Calculated properties

Crystal & Symmetry & System & Method & Remark & Result & observed \\
\hline
Pd & - & (111) slab, slab thickness = 13.4 Å & GGA-PBEsol & - & work function 5.37 eV & work function 5.44 eV ((111) face) \\
TaNbAsP & Imm2 & - & optB88-vdW & - & calculated band-gap energy 0.00 eV & - \\
V5B2Pb & I4/mcm & - & LAK & - & density of electronic states g(E) within roughly 0.4 eV on either side of the Fermi level 0.561 states/eV per atom & - \\
monoclinic InGaO$_{3}$ & - & (100) slab, slab thickness = 6.5 Å & revPBE+D3(BJ) & - & calculated band-gap energy 1.87 eV & bulk InGaO3 (β-Ga2O3 type, C2/m): band gap 3.3 eV (approximate) \\
InGaN2 & - & (11-20) film, about 8 Å thick (on the ordered crystal's own axes), with Al for the outermost In & GGA-PBEsol & - & ⟨d$_{NN}$⟩ 1.915 angstrom; separation of the outermost nuclei along the surface normal 6.746 angstrom; nearest-neighbour separation between a substitutional atom and the host film 1.802 angstrom & - \\
SiGe7 & Cmm2 & under -1% of biaxial strain in the (110) plane & GGA-PBEsol & - & unit-cell parameter a 7.913 angstrom; lattice parameter b 8.031 angstrom; unit-cell parameter c 5.595 angstrom & - \\
rutile GeO$_{2}$ & P4$_{2}$/mnm & neutral germanium vacancy (V$_{\mathrm{Ge}}$), Ge-rich environment, 24 atoms per supercell & TPSS & doubtful: it includes the strain energy of another functional's geometry & formation energy E$_{f}$ 11.61 eV & - \\
iridium nickel silicide (IrNiSi$_{2}$) & Pmm2 & - & SevenNet-0 (machine-learned potential) & without LO-TO splitting & highest-frequency Γ mode without LO–TO splitting 366 cm-1 & - \\
iridium platinum germanide (IrPtGe$_{2}$) & Pmc2$_{1}$ & (010) slab, slab thickness = 18.8 Å & GGA-PBEsol & - & work function 4.91 eV & - \\
Zr2Ti3N5 & C2/m & - & GGA-PBEsol & - & density of electronic states g(E) within roughly 0.2 eV on either side of the Fermi level 0.404 states/eV per atom & - \\
MoGeSi & I4mm & (100) slab, slab thickness = 6.6 Å & GGA-PBE & - & density of electronic states g(E) within roughly 0.2 eV on either side of the Fermi level 0.793 states/eV per atom & - \\
aluminum nitride (AlN) & - & neutral nitrogen vacancy (V$_{\mathrm{N}}$), Al-rich environment, 48 atoms per supercell & LDA & doubtful: it includes the strain energy of another functional's geometry & formation energy E$_{f}$ 3.31 eV & - \\
cadmium zinc telluride (Cd$_{4}$ZnTe$_{5}$) & Cm & arsenic atom occupying a tellurium lattice site (As$_{\mathrm{Te}}$) (site 5 of 5), substituted fraction x = 1/15 & GGA-PBE & doubtful: it includes the strain energy of another functional's geometry & substitutional energy 1.35 eV & - \\
magnesium cadmium zinc oxide (Mg$_{6}$CdZnO$_{8}$) & P2/m & neutral magnesium vacancy (V$_{\mathrm{Mg}}$) (site 4 of 4), 32-atom supercell, referenced to the pure elements & MACE-MPA-0+D3(BJ) (machine-learned potential) & - & formation energy E$_{f}$ 7.17 eV & - \\
HfZrGe$_{2}$O$_{8}$ & I$\bar{4}$ & neutral germanium vacancy (V$_{\mathrm{Ge}}$) (site 1 of 2), 24-atom supercell, referenced to the pure elements & GGA-PBE & - & formation energy E$_{f}$ 10.42 eV & - \\
In3AlP4 & P3m1 & (11-20) surface, 10.2 Å film & GGA-PBEsol & - & ⟨d$_{NN}$⟩ 2.454 angstrom; film thickness (nucleus to nucleus) 8.746 angstrom; separation of the closest pair of atoms 2.307 angstrom & - \\
Chevrel-phase Mo$_{6}$InSe$_{8}$ & R$\bar{3}$ & sulfur atom occupying a selenium lattice site (S$_{\mathrm{Se}}$) (3-fold site), substituted fraction x = 1/16 & WC & - & density of electronic states g(E) within roughly 0.4 eV on either side of the Fermi level 0.549 states/eV per atom & - \\
BiSbTe$_{3}$ & R3m & - & LDA & doubtful: the gap is so narrow that the bands may be crossed or inverted & calculated lowest direct bandgap 0.027 eV & - \\
mercury zinc sulfide (Hg$_{4}$ZnS$_{5}$) & R3m & (11$\bar{2}$0) slab, slab thickness = 8.3 Å & HSE06+D4 & - & electron affinity (EA) 4.56 eV & - \\
zinc-blende InAs & F-43m & - & PET-MAD-S 1.6 (machine-learned potential) & - & volume per atom 28.4 A^3/atom & volume 27.79 Å³/atom (diffraction) \\
gallium phosphide (GaP) & - & - & PET-MAD-S 1.6+D3(BJ) (machine-learned potential) & - & volume per atom 19.9 A^3/atom & volume 20.24 Å³/atom (diffraction) \\
scandium gold germanide (ScAuGe) & P6$_{3}$mc & (11$\bar{2}$0) slab, slab thickness = 6.5 Å & GGA-PBE & - & work function 4.33 eV & - \\
chalcopyrite AgAlSe$_{2}$ & I$\bar{4}$2d & - & WC & doubtful: it includes the strain energy of another functional's geometry & formation energy -0.58 eV atom⁻¹ & - \\
stishovite (SiO$_{2}$) & - & - & PBE+D4 & doubtful: it includes the strain energy of another functional's geometry & formation energy -2.71 eV atom⁻¹ & formation enthalpy -3.0207 eV/atom (stishovite, 298 K) \\